Simulation summary

When triclinic Ga2NbO5 (P-1) is calculated with r2SCAN meta-GGA, the calculated E_g (direct) is 0.63 eV.
When tetragonal VBO4 (I-4) is calculated with HSE06 hybrid DFT, the calculated E_g (direct) is 4.63 eV, the density ρ is 2.38 g cm⁻³ and the energy above the lowest-energy combination of other phases is -8 meV/atom.
We ran HSE06 hybrid DFT on Gd2Mo3O12 (C2/c) and found that its calculated E_g (direct) is 4.70 eV and its bandgap calculated with spin–orbit coupling (SOC) is 4.69 eV.
We ran r2SCAN meta-GGA on NaNbO3 (Pna21) and found that its calculated E_g (direct) is 2.92 eV. Experimentally, NaNbO3 (Pbcm) has a smallest direct gap of 4.45 eV (295 K, spectroscopic ellipsometry).
When monoclinic Sr2CdO2I2 (P21/c) is calculated with HSE06 hybrid DFT, the calculated E_g (direct) is 4.15 eV.
When cubic LiBiSe2 (Fd-3m) is calculated with HSE06 hybrid DFT, the calculated E_g (direct) is 2.25 eV.
When monoclinic Ti2O3 (titanium(III) oxide) (C2/c) is calculated with r2SCAN+U, the calculated E_g (direct) is 0.97 eV.
When rhombohedral lead zirconate (R3c) is calculated with HSE06 hybrid DFT, the calculated E_g (direct) is 4.13 eV.
When rhombohedral Sc2CHF (R-3m) is calculated with HSE06 hybrid DFT, the calculated E_g (direct) is 1.91 eV.
We ran r2SCAN+U on ZrTiVO6 (Pca21) and found that its calculated E_g (direct) is 0.89 eV.
We ran HSE06 hybrid DFT on CaMnBeP2 (P3m1) and found that its calculated E_g (direct) is 1.47 eV.
We ran r2SCAN+rVV10 on monoclinic NaBi2VO6 (Cc) and found that its calculated E_g (direct) is 3.02 eV.